According to r2SCAN+U, Yb2Ti(BO3)2 (No. 12) has an E_above_hull of 135 meV per atom, a ρ of 7.11 g cm⁻³ and a formation energy with SOC of -2.927 eV atom⁻¹.
According to r2SCAN+rVV10, CsBiBeTe3 (No. 11) has a cesium electric field gradient (Vzz) of -5.17 ×10²¹ V/m², an electric field gradient asymmetry η at the cesium nucleus of 1, a Cs quadrupolar coupling constant CQ (absolute value) of 0.429 MHz, a highest pure quadrupole resonance frequency of cesium of 0.082 MHz, a bismuth electric field gradient (Vzz) of 4.02 ×10²¹ V/m² and an electric field gradient asymmetry η at the bismuth nucleus of 0.36.
According to r2SCAN+U, RbCeScCl6 (C2/c) has a b-axis hole effective mass of 3.6 m_0, a hole effective mass at 14° from the a axis of 9.2 m_0 and a m* of holes at 14° from the normal to (001) of 45 m_0.
At the r2SCAN meta-GGA level, La12MgAl3 (No. 123) shows a width of the energy range where the principal components of Re ε differ in sign of 0.00 eV and an average imaginary part of the interband relative permittivity (800–2500 nm) of 43.
At the r2SCAN meta-GGA level, Fr2AgF8 (No. 139) shows an electron effective mass for density of states calculations of 16 m_0, an effective conduction band density of states (300 K) of 1.6e+21 cm⁻³, a gap to the next-higher conduction band in the same spin channel of 0.06 eV, a hole effective mass of 14 m_0, a valence-band density-of-states effective mass of 19 m_0 and an effective density of states in the valence band at 300 K of 2e+21 cm⁻³.
According to r2SCAN meta-GGA, Rb6Au2S (No. 58) has an Au 5d projected DOS at the Fermi level (states/eV per Au atom) of 0.001 and a S 3p projected DOS at the Fermi level (states/eV per S atom) of 0.040.
At the r2SCAN+U level, CeMoF6 (P312) shows an on-site magnetic moment m_Ce of 0.95 μ_B and an on-site magnetic moment m_Mo of 1.76 μ_B.
At the r2SCAN shifted to the HSE06 gap level, TlTa(PO4)2 (C2/m) shows a direct absorption edge (α = 1 μm⁻¹) of 4.96 eV, a calculated offset of the absorption onset above the band gap of 0.36 eV, a direct absorption edge (α = 10 μm⁻¹) of 5.11 eV, an absorption coefficient at 589 nm from direct transitions of 0.00 per μm and a photovoltaic efficiency limit of a 0.5 μm film from direct optical transitions of 0.0 %.
At the r2SCAN+rVV10 level, C14H14O5 (No. 2) shows a mean atoms-in-molecules (AIM) basin volume for C of 8.5 Å3, a mean atoms-in-molecules (AIM) basin volume for H of 6.3 Å3 and a mean atoms-in-molecules (AIM) basin volume for O of 15.0 Å3.
At the r2SCAN+rVV10 level, La6In2NF (No. 225) shows an Im ε_inter at ħω = 0.5 eV of 45, an Im ε_inter at ħω = 0.75 eV of 29, an Im ε_inter at ħω = 1 eV of 27, an Im ε_inter at ħω = 1.25 eV of 24, an Im ε_inter at ħω = 1.5 eV of 27 and an Im ε_inter at ħω = 2 eV of 18.
According to r2SCAN+rVV10, LaAgI4 (C2/m) has an E_above_hull of 70 meV per atom, a crystal binding energy relative to isolated atoms of 3.40 eV atom⁻¹, a ρ of 5.28 g cm⁻³ and a formation energy with SOC of -1.187 eV atom⁻¹.
According to r2SCAN meta-GGA, La2CoPt3As4 (No. 115) has a lanthanum electric field gradient (Vzz) of -0.49 ×10²¹ V/m², an electric field gradient asymmetry η at the lanthanum nucleus of 0.46, a La quadrupolar coupling constant CQ (absolute value) of 2.44 MHz, a highest pure quadrupole resonance frequency of lanthanum of 0.512 MHz, a cobalt electric field gradient (Vzz) of -5.09 ×10²¹ V/m² and an electric field gradient asymmetry η at the cobalt nucleus of 0.00.
At the r2SCAN meta-GGA level, Ba2Pt4Ge3As (No. 115) shows a width of the energy range where the principal components of Re ε differ in sign of 0.00 eV and an average imaginary part of the interband relative permittivity (800–2500 nm) of 31.
According to r2SCAN+rVV10, Cs3GaSe3 (No. 14) has a VBM-referenced center of mass of the occupied Se 4p partial DOS of -1.01 eV.
According to r2SCAN meta-GGA, E-phase TiNiSi has a C11 of 310 GPa, a C12 of 127 GPa, a C13 of 102 GPa, a C22 of 292 GPa, a C23 of 136 GPa and a C33 of 349 GPa.
According to r2SCAN meta-GGA, Mn3Co (No. 2) has a shear elastic modulus of 63.3 GPa, a modulus of elasticity of 158 GPa, a Poisson ratio of 0.25, a ρ of 7.17 g cm⁻³, a bulk modulus of 105 GPa and a universal anisotropy of 3.7.
Experimentally, Li6Zn3(BO3)4 (P-1) has a volume of 10.04 Å³/atom (296 K, diffraction). According to r2SCAN meta-GGA, Li6Zn3(BO3)4 (No. 2) has a volume of 10 Å3/atom.
At the r2SCAN meta-GGA level, TaRhIrAl (No. 119) shows an average Bader charge of Ta of 1.50 e, an average Bader charge of Rh of -1.21 e, an average Bader charge of Ir of -2.15 e and an average Bader charge of Al of 1.86 e.
At the r2SCAN shifted to the HSE06 gap level, Sr4HfTi3O12 (Cmmm) shows a direct absorption edge (α = 1 μm⁻¹) of 3.94 eV, a calculated offset of the absorption onset above the band gap of 0.54 eV, a direct absorption edge (α = 10 μm⁻¹) of 4.32 eV, an absorption coefficient at 589 nm from direct transitions of 0.00 per μm and a photovoltaic efficiency limit of a 0.5 μm film from direct optical transitions of 0.2 %.
According to r2SCAN+rVV10, Ba2Eu2SbAsO (No. 107) has an absolute local spin moment on Eu including SOC of 6.60 μ_B and a net spin moment with SOC of 13.92 μB per formula unit.
According to r2SCAN meta-GGA, Hf2CuGe4 (Cmcm) has an electronic density of states at the Fermi level N(EF) of 0.26 per eV per atom.
According to HSE06 hybrid DFT, Na2PaS3 (No. 12) has a calculated lowest direct bandgap of 2.23 eV.
At the r2SCAN+rVV10 level, KCuScSe3 (No. 11) shows a volume of 25 Å3/atom.
According to r2SCAN meta-GGA, VWIr2 (No. 65) has an Im ε_inter at ħω = 0.5 eV of 34, an Im ε_inter at ħω = 0.75 eV of 17, an Im ε_inter at ħω = 1 eV of 17, an Im ε_inter at ħω = 1.25 eV of 25, an Im ε_inter at ħω = 1.5 eV of 27 and an Im ε_inter at ħω = 2 eV of 29.